{"formula": "Cu2SnGeP4", "sg": "I-4", "xc": "r²SCAN", "volume [Å³/atom]": 19.8}
{"formula": "TiAs", "sg": "P63/mmc", "case": "under 5 GPa", "xc": "r²SCAN", "change in volume [%]": -3.598}
{"formula": "Pt4AgCu5", "sg": "Pmmm", "xc": "revTPSS", "remark": "doubtful: it includes the strain energy of another functional's geometry", "formation energy [eV/atom]": -0.09}
{"formula": "rhombohedral ZnIn2S4", "case": "+0.5% biaxial strain parallel to (0001)", "xc": "HSE06+D3", "volume [Å³/atom]": 23.0, "observed": "unstrained ZnIn2S4 (R3m): volume 22.65 Å³/atom (diffraction)"}
{"formula": "TiTaMnNi", "sg": "F-43m", "case": "+0.5% biaxial strain in the (001) plane", "xc": "HSE", "computed band gap [eV]": 0.00}
{"formula": "wurtzite CdTe", "sg": "P63mc", "case": "uniaxial [0001] strain of -1%", "xc": "bond-order (force field)", "remark": "without LO-TO splitting", "highest zone-center phonon [cm-1]": 186, "observed": "unstrained CdTe (F-43m): highest zone-centre phonon 141 cm⁻¹ (Raman scattering)"}
{"formula": "InAlPSb", "sg": "Pmm2", "case": "-2% biaxial strain parallel to (001)", "xc": "LDA", "energy relative to the unstrained cell [meV/atom]": 6.142, "mean in-plane stress, positive in tension [GPa]": -1.903}
{"formula": "W2N", "sg": "Pmmn", "xc": "SevenNet-0 (machine-learned potential)", "highest zone-centre vibration of the computed cell [cm⁻¹]": 595.3}
{"formula": "KCaBiI6", "sg": "P312", "xc": "r2SCAN+SOC", "volume [Å³/atom]": 47.0}
{"formula": "Sr2Mg3O5", "sg": "Immm", "case": "uniaxial [001] strain of +1.6%", "xc": "SevenNet-l3i5+D3(BJ) (machine-learned potential)", "remark": "without LO-TO splitting", "highest zone-center phonon [cm-1]": 575}
{"formula": "TiNbIn", "sg": "I4mm", "case": "fixed HfNbIn cell", "xc": "HSE", "computed band gap [eV]": 0.00}
{"formula": "TiTa2Nb3", "sg": "P4/mmm", "case": "under uniaxial strain of +3% in the [110] direction, other dimensions fixed", "xc": "HSE", "remark": "without LO-TO splitting", "highest zone-center phonon [cm-1]": 197}
{"formula": "Ca3AlO", "sg": "Pm-3m", "case": "uniaxial [110] strain of +1%", "xc": "SOGGA", "remark": "doubtful: the k-mesh, or the interpolation on it, may be too coarse", "energy relative to the unstrained cell [meV/atom]": 0.565, "uniaxial stress, positive in tension [GPa]": 0.911}
{"formula": "Nb5Ge", "sg": "Cmmm", "xc": "GGA-PBEsol", "remark": "without LO-TO splitting", "highest zone-center phonon [cm-1]": 251}
{"formula": "TaMo3", "sg": "Immm", "case": "sheared by +3% between the [010] and [001] axes", "xc": "EAM (force field)", "lowest optical phonon at the zone centre (negative if imaginary) [cm⁻¹]": 136.4}
{"formula": "NiAs-type IrSb", "xc": "HSE", "density of states within about 0.2 eV of the Fermi level [states/eV per atom]": 0.358, "mean Fermi velocity [10⁵ m/s]": 10.10}
{"formula": "Ta2WMo3", "sg": "Amm2", "xc": "rVV10", "density of states within about 0.2 eV of the Fermi level [states/eV per atom]": 0.506}
{"formula": "GaAlN2", "sg": "Cm", "case": "under uniaxial strain of +2.25% in the [100] direction, other dimensions fixed", "xc": "r²SCAN", "static dielectric constant": 9.2}
{"formula": "WMoRh6", "sg": "P-6m2", "xc": "HSE", "density of states within about 0.2 eV of the Fermi level [states/eV per atom]": 0.643}
{"formula": "MgPbF6", "sg": "Fm-3m", "xc": "HSE06+BSE", "binding energy of the lowest direct exciton [eV]": 2.421, "energy of the lowest bright exciton [eV]": 3.420, "refractive index at 589 nm with excitons": 1.544}
{"formula": "YInGa2N4", "sg": "I-4", "case": "-1.2% biaxial strain parallel to (001)", "xc": "r²SCAN", "lowest optical phonon at the zone centre (negative if imaginary) [cm⁻¹]": 149.6, "mean electronic relative permittivity": 6.319, "long-wavelength refractive index (mean over directions)": 2.514}
{"formula": "LiMgSeI", "sg": "R3m", "xc": "r²SCAN", "mean lattice thermal conductivity at 300 K [W/(m K)]": 5.528, "lattice thermal conductivity across the c axis at 300 K [W/(m K)]": 6.495, "lattice thermal conductivity along the c axis at 300 K [W/(m K)]": 3.594, "mean lattice thermal conductivity at 300 K with a single isotope of each element [W/(m K)]": 5.670}
{"formula": "BeHgGe2P4", "sg": "I-4", "xc": "HSE", "elastic constant C13 [GPa]": 59.07, "elastic constant C33 [GPa]": 139.0, "elastic constant C44 [GPa]": 68.85, "Poisson's ratio (Hill average)": 0.234, "longitudinal speed of sound in a polycrystal [km/s]": 5.598, "transverse speed of sound in a polycrystal [km/s]": 3.300}
{"formula": "RbCd4P2As", "sg": "P4/mmm", "case": "fixed RbMg4P2As cell", "xc": "HSE", "computed smallest direct gap [eV]": 0.943}
{"formula": "Sr2ZrTiN4", "sg": "P4mm", "xc": "HSE03", "computed band gap [eV]": 1.79}
{"formula": "Ba2AgSb", "sg": "R3m", "xc": "SCAN", "formation energy [eV/atom]": -0.68}
{"formula": "Fr4AuBr3", "sg": "Cmmm", "xc": "HSE", "remark": "without LO-TO splitting", "highest zone-center phonon [cm-1]": 75}
{"formula": "In6PSb5", "sg": "P3m1", "xc": "LDA", "formation energy [eV/atom]": -0.09}
{"formula": "TiNbCu2", "sg": "P4/mmm", "xc": "PET-OMAD-S (machine-learned potential)", "lowest optical phonon at the zone centre (negative if imaginary) [cm⁻¹]": 144.8}
{"formula": "ZrNb3C4", "sg": "Pm-3m", "xc": "rSCAN", "density of states within about 0.2 eV of the Fermi level [states/eV per atom]": 0.320}
{"formula": "ZrTiSb", "sg": "P4/nmm", "xc": "OFR2", "density of states within about 0.2 eV of the Fermi level [states/eV per atom]": 0.688}
{"formula": "YCoAl2", "sg": "Cmcm", "case": "+0.5% uniaxial strain along [100]", "xc": "HSE", "computed band gap [eV]": 0.00}